Computed values

| Formula | Symmetry | Case | Functional | Remark | Result | experiment |
|---|---|---|---|---|---|---|
| MoSTe | R3m, no. 160 | biaxially strained by -0.8% in the (0001) plane | rev-vdW-DF2 | - | calculated energy band gap 0.48 eV | - |
| HfTiO4 | Pc | -0.8% biaxial strain in the (001) plane | DFT (PBEsol) | - | lowest zone-center optical phonon frequency (negative if imaginary) 126.9 cm⁻¹ | - |
| BaGeZr2O6 | Pmm2 | - | DFT (PBEsol) | - | volume 14.3 Å³/atom | - |
| ordered Ga1.5Al0.5O3 | Cm, no. 8 | +2% axial strain in the [010] direction | DFT-LDA | doubtful | reciprocal of the direction-averaged inverse hole effective mass 4.517 m_e | - |
| Ta3Si4As2 | C222, no. 21 | - | PET-OMat-S (machine-learned potential) | without LO-TO splitting | top zone-centre optical mode 384 cm⁻¹ | - |
| TaMo2WAs6 | Cm, no. 8 | - | DFT (PBEsol) | - | volume 17.3 Å³/atom | - |
| Hf3S2Se2Te2 | - | 2D sheet, +1% in-plane biaxial strain | r2SCAN meta-GGA | - | electron affinity 4.85 eV | - |
| GeMoN2F4 | Amm2, no. 38 | - | PET-MAD-S 1.6+D3(BJ) (machine-learned potential) | - | volume 14.8 Å³/atom | - |
| rutile-type ZrO2 | - | biaxially strained by +1% in the (001) plane | rigid-ion Morse (force field) | - | volume 13.0 Å³/atom | unstrained ZrO2 (P21/c): volume = 11.74 Å³/atom (diffraction) |
| rhombohedral CrCl3 | R-3, no. 148 | -0.75% axial strain in the [11-20] direction | vdW-DF-C09 | - | maximum site-projected spin moment 2.821 μ_B | CrCl3 (R-3): ordered moment = 2.86 μB (for Cr, at 5.5 K, by neutron diffraction, on a single crystal) |
| InGa3Al2As6 | Cm, no. 8 | - | DFT (PBE) | - | calculated energy band gap 0.20 eV | - |
| beta-LiAl | Fd-3m | +1% biaxial strain in the (111) plane | r2SCAN meta-GGA | - | lowest zone-center optical phonon frequency (negative if imaginary) 262.6 cm⁻¹ | - |
| inverse Heusler Mn2CoAl | F-43m | +0.8% biaxial strain in the (001) plane | PBE0 | doubtful: the step to a band edge, which was taken from another method's bands, may not hold here | calculated energy band gap 0.49 eV | - |
| GeSi5N8 | Pm | - | DFT-LDA | - | calculated direct band gap 3.997 eV | - |
| LaAgSTe | P21/c, no. 14 | - | DFT (PBEsol) | doubtful: it includes the strain energy of another functional's geometry | formation energy from the elements -1.28 eV per atom | - |
| Cd2AsCl | R3m | - | SevenNet-l3i5+D3(BJ) (machine-learned potential) | - | lowest zone-center optical phonon frequency (negative if imaginary) 36.43 cm⁻¹ | - |
| ZrPdSe4 | P2/m, no. 10 | - | revTPSS | - | electronic DOS in a window of about ±0.2 eV centered on the Fermi energy 0.270 states/eV per atom | - |
| InGaSnO5 | P2/m, no. 10 | biaxially strained by -3% in the (001) plane | DFT (PBE) | - | calculated direct band gap 1.451 eV | - |
| Ag3SBr | R3, no. 146 | - | DFT (PBEsol) | doubtful | mean electronic dielectric constant ε∞ 8.592; long-wavelength index of refraction (isotropic average) 2.931 | - |
| NaZnSn | P63/mmc, no. 194 | - | SevenNet-0 (machine-learned potential) | doubtful: it relaxed to a cell whose proportions differ from the given one's by over 8% | formation energy from the elements -0.14 eV per atom | - |
| Ag2PbGeO4 | Ama2, no. 40 | - | HSE06@PBE | - | calculated energy band gap 2.73 eV | - |
| TiVO4 | P-421m, no. 113 | - | DFT (PBEsol) | - | electronic DOS in a window of about ±0.4 eV centered on the Fermi energy 0.393 states/eV per atom; spin polarization around the Fermi energy 80.75 %; maximum site-projected spin moment 0.721 μ_B | - |
| MnPd | Pm-3m, no. 221 | - | DFT-LDA | not the ground state | net magnetic moment μ 2.14 μ_B/atom | - |
| Y2PBrCl2 | Pmmm, no. 47 | - | rSCAN | - | electronic DOS in a window of about ±0.2 eV centered on the Fermi energy 0.197 states/eV per atom | - |